SevenNet-l3i5 (machine-learned potential) predicts that rock-salt MgS has a V/N of 17.9 A^3/atom. Measurements on it find a volume of 17.61 Å³/atom (diffraction). MACE-MPA-0 (machine-learned potential) predicts that trigonal FeNiSe2 in P-3m1 has a V/N of 15.8 A^3/atom.